crystal, symmetry, case, functional, result, measured
tetragonal ordered In0.5Al0.5P(1 1 0), #122, t_film = 8.0 Å, N12, calculated smallest valence-to-conduction band gap at the same k-point 1.848 eV, "In0.5Al0.5P (alloy, F-43m): smallest direct gap 2.69 eV (film, 5 K)"
α-HGaO2(0 1 0), -, t_film = 4.5 Å, DFT (PBEsol), conduction band minimum below the vacuum level 5.66 eV, -
Ca2Pd3, -, "(110) film, thickness ≈ 9 Å", hybrid DFT (HSE06), calculated energy gap 0.00 eV, -
tetragonal CoPt3(1 1 0), #123, t_film = 3.8 Å, DFT (LDA), work function φ 5.72 eV, -
monoclinic Mo2Ru2CN, #6, "V_{Mo} (q = 0) center (next to 2 C and 1 N), cell size N_atoms = 36", DFT (r2SCAN), mean outward NN displacement Δr around the defect 0.055 Å; largest displacement of a host atom 0.124 Å, -
rhombohedral HgZn3S3Se(11-20), #160, t_film = 7.8 Å, hybrid DFT (HSE06), calculated energy gap 2.63 eV, -
orthorhombic copper molybdate, #63, "V_{Mo} (q = 0) center, pure-element reservoirs, 36-atom supercell", DFT (r2SCAN), ΔEf 9.99 eV, -
cubic CaSnF6, #225, "Si_{Sn} center, 1 out of 4", hybrid DFT (HSE06), calculated maximum gap around the Fermi energy 7.495 eV; calculated electronic gap between occupied and empty levels 7.495 eV, -
monoclinic Nb4Mo3Ru7, #10, "Ta_{Mo} center (8-fold site), 1 out of 6", TASK, density of states within about 0.4 eV of the Fermi energy 0.566 states/eV per atom, -
cubic CaScZnGa(1 1 0), #216, t_film = 4.9 Å, DFT (LDA), density of states within about 0.2 eV of the Fermi energy 0.799 states/eV per atom, -
tetragonal W2CoPt, #139, -, r2SCAN+rVV10, ΔEf -0.01 eV/atom, -
hexagonal Ti4AuC2Sb(11-20), #187, t_film = 7.8 Å, DFT (r2SCAN), density of states within about 0.2 eV of the Fermi energy 0.571 states/eV per atom, -